First-principles data

tetragonal Ba-Ag-In-Sn compound BaAgInSn$_2$ (I$\bar{4}$m2); r²SCAN+rVV10; average volume per atom 28.5 Å3/atom
triclinic lanthanum lutetium bismuth oxide (La$_{17}$LuBi$_6$O$_{36}$) (P1); r²SCANh; average volume per atom 17.9 Å3/atom
HgTe (P3221); r²SCAN+rVV10; average volume per atom 30.8 Å3/atom; vs observed: HgTe (F-43m): volume = 33.50 Å³/atom (diffraction)
tetragonal Os-Pt compound Os$_3$Pt (I4/mmm); r²SCAN; average volume per atom 14.3 Å3/atom
K2AgP (Cmcm); r²SCAN; average volume per atom 28.2 Å3/atom; vs observed: volume = 28.14 Å³/atom (diffraction)
Ag2ZnIn2S5 (C2221); r²SCAN; average volume per atom 23.5 Å3/atom
tetragonal Sr-Ni-Sn compound SrNi$_4$Sn$_2$ (I4/mcm); GGA-PBEsol; average volume per atom 16.6 Å3/atom
tetragonal Cd8 Cu16 Sn7 Te32 Zr1 (I$\bar{4}$2m); r²SCAN+rVV10; average volume per atom 29.8 Å3/atom
arsenopyrite-type RuSbS; HSE; average volume per atom 18.1 Å3/atom
orthorhombic strontium manganese oxide (Sr$_2$Mn$_2$O$_5$) (Pbam); r²SCAN+rVV10; average volume per atom 12.3 Å3/atom; vs observed: volume = 12.58 Å³/atom (diffraction)
monoclinic calcium tin technetium oxide (Ca$_7$Sn$_{16}$TcO$_{32}$) (Cm); r²SCAN; average volume per atom 15.2 Å3/atom
cubic Y-Nb-Pd-Bi compound Y$_8$NbPd$_7$Bi$_8$ (F$\bar{4}$3m); r²SCAN; average volume per atom 25.5 Å3/atom
K7NaCa8Bi8Cl48 (P-3); HSEsol; average volume per atom 31.6 Å3/atom
monoclinic aluminum ruthenium oxide (AlRuO$_4$) (P2$_1$/c); r²SCAN; average volume per atom 9.8 Å3/atom
orthorhombic Y-Pt-Cu compound YPtCu (Imm2); r²SCAN+rVV10; average volume per atom 18.5 Å3/atom
Hf4BN3 (Pm-3m); GGA-PBEsol; average volume per atom 11.9 Å3/atom
rhombohedral lead iridium oxide (Pb$_6$IrO$_{12}$) (R$\bar{3}$); GGA-PBEsol; average volume per atom 14.1 Å3/atom
monoclinic barium vanadium sulfide (Ba$_2$VS$_4$) (P2$_1$/m); r²SCAN; average volume per atom 27.9 Å3/atom
FeAl$_2$O$_4$ spinel; r²SCAN; average volume per atom 9.6 Å3/atom; vs observed: volume = 9.69 Å³/atom (diffraction)
cubic Fe-Rh compound Fe$_3$Rh (Fm$\bar{3}$m); r²SCAN; average volume per atom 12.6 Å3/atom
tetragonal potassium palladium bromide (K$_2$PdBr$_4$) (P4/mmm); r²SCAN+rVV10; average volume per atom 32.6 Å3/atom; vs observed: volume = 33.79 Å³/atom (diffraction)
Al7W8MoO32 (Cm); r²SCAN+U; average volume per atom 10.2 Å3/atom
orthorhombic sodium palladium sulfide (Na$_2$PdS$_2$) (Cmc2$_1$); HSE06+D3; average volume per atom 18.6 Å3/atom
rhombohedral Ta-W compound TaW$_4$ (R$\bar{3}$m); r²SCAN; average volume per atom 16.2 Å3/atom
monoclinic Ag1 F64 H16 Na15 Pt8 (C2); r²SCAN; average volume per atom 11.5 Å3/atom
monoclinic F1 N3 O2 S1 (Cc); r²SCAN+rVV10; average volume per atom 13.6 Å3/atom
trigonal Ag2 Ba1 Mn1 O8 V2 (P$\bar{3}$); HSE06+D3; average volume per atom 13.6 Å3/atom; vs observed: volume = 13.95 Å³/atom (diffraction)
Ba2Ni2Si (R-3m); r²SCAN+rVV10; average volume per atom 26.6 Å3/atom
NaTl-type LiZn (Fd$\bar{3}$m); GGA-PBEsol; average volume per atom 13.9 Å3/atom; vs observed: volume = 15.14 Å³/atom (diffraction)
monoclinic Cr1 Cu1 P2 Se6 (C2); r²SCAN; average volume per atom 23.3 Å3/atom
rhombohedral thallium bismuth oxide (TlBiO$_3$) (R3c); rev-vdW-DF2; average volume per atom 15.7 Å3/atom
cubic scandium magnesium nitride (Sc$_3$MgN) (Pm$\bar{3}$m); r²SCAN; average volume per atom 18.4 Å3/atom